First-principles data

* Ti₇AlN₂ (space group Fm3̄m): rMS-RPBEl formation enthalpy -0.8 eV/atom
* SrHOBr (space group P6₃mc), on the lattice of SrHOCl: PBEsol+D3 me* 0.33 m_0
* Rh4BiP3S4 (space group R3), P1 order with 50% unlike pairs: r²SCAN theoretical VBM–CBM gap 1.1 eV
* CoNi₅ (space group C2/m), +2% biaxial strain in the (001) plane: GGA-PBEsol V/N 11 Å³/atom
* ZnPb₃S₄ (space group R3̄m): r²SCAN me* 0.28 m_0
* BaCaIn2Bi4 (space group Imma): GGA-PBEsol (remark: doubtful) density of states N(E) averaged over approximately EF ± 0.4 eV 0.475 states/eV per atom
* Gd₆UO₁₂ (space group R3̄): r²SCAN net magnetic moment μ 2.2 μB per atom
* WCrSi₃C₅ (space group P3m1), on the lattice of WTiSi3C5: GAM density of states N(E) averaged over approximately EF ± 0.2 eV 0.247 states/eV per atom, spin polarisation in the vicinity of the Fermi level 6.27 %, largest local magnetic moment (spin contribution) 2.425 μB
* Pt5CuAl4 (space group P4/mmm): HSE formation enthalpy -1.0 eV/atom
* Cd₃Y₄Fe₂ (space group P2/m), spins ferromagnetic: HISS theoretical VBM–CBM gap 0.0 eV
* NiAs-type zirconium monotelluride: OFR2 (remark: doubtful) average Fermi velocity 3.179 10⁵ m/s
* LaAu₂Sn (space group R3̄m): BEEF-vdW density of states N(E) averaged over approximately EF ± 0.4 eV 0.419 states/eV per atom
* TiW3C2N2 (space group P3m1), on the lattice of CrW3C2N2: AM05 net magnetic moment μ 0.0 μB per atom
* chalcopyrite silver indium sulfide (space group I4̄2d), -1.5% uniaxial strain along [110], other dimensions held: GGA-PBEsol (remark: doubtful: the gap is so narrow that the bands may be inverted) me* 0.06 m_0
* Te2PtS6 (space group C2/m), -0.75% uniaxial strain along [010]: optPBE-vdW V/N 25 Å³/atom
* Ga2NAs (space group R3m), +1.6% biaxial strain in the (0001) plane: LDA theoretical VBM–CBM gap 0.0 eV
* MnFe₃Ge₄ (space group R3), on the lattice of MnFe3Si4: GGA-PBEsol nearest-neighbor distance averaged over all atoms 2.280 Å, mean distance d_avg of the 13 nearest atoms from the Ge site 2.540 Å
* Fe (iron) (space group Fm3̄m): GGA-PBEsol (remark: doubtful) elastic tensor component C12 220.4 GPa, largest local magnetic moment (spin contribution) 0.416 μB, Poisson's ratio (Hill) 0.238; vs measured: Fe (Im-3m): Poisson's ratio = 0.28 (welded); Fe (γ (fcc)): ordered moment = 0.7 μB (for Fe, precipitates in fcc copper, 1.5-4.6 K, neutron diffraction)
* RhCo₃ (space group P6̄m2), -0.5% uniaxial strain along [0001]: GGA-PBEsol net magnetic moment μ 1.4 μB per atom
* YSc2Hf3N6 (space group C2/m): r²SCAN theoretical VBM–CBM gap 0.0 eV
* Ba₆Ni₅O₁₅ (space group R32): BEEF-vdW formation enthalpy -1.8 eV/atom
* InNbO₄ (indium niobate) (space group Cc): r2SCAN+rVV10 V/N 12 Å³/atom; vs measured: InNbO4 (P2/c): volume = 11.96 Å³/atom (diffraction)
* W2CoAg (space group Pmm2): optB88-vdW (remark: doubtful: it includes the strain energy of another functional's geometry) formation enthalpy 0.5 eV/atom
* SrCd₂Cl₆ (space group C2/m): HSE V/N 29 Å³/atom